DFT results

KVSe2 (space group R3m, #160) by LDA -> density of states within about 0.2 eV of the Fermi energy 1.071 states/eV per atom, mean Fermi velocity ⟨vF⟩ 0.923 10⁵ m/s, spin polarization ratio near the Fermi energy 99.98 %, largest atomic spin magnetic moment 1.817 μB
face-centered cubic elemental erbium, uniaxial strain ε = +0.8% along [001] by PBEsol -> mean atomic volume 30.4 Å3/atom; vs measured: unstrained Er (P63/mmc): volume 30.64 Å³/atom (diffraction)
ordered Mg0.5Cd0.5S (space group R-3m, #166), (0001) in-plane biaxial strain of -0.75% by PBE -> reciprocal of the direction-averaged inverse hole effective mass 0.747 m_0, total energy per atom referenced to zero strain 1.117 meV/atom, average in-plane normal stress (+ tensile, − compressive) -1.084 GPa
La2FeAlO6 (space group Fm-3m, #225), at a pressure of 5 GPa by r2SCAN -> largest atomic spin magnetic moment 3.889 μB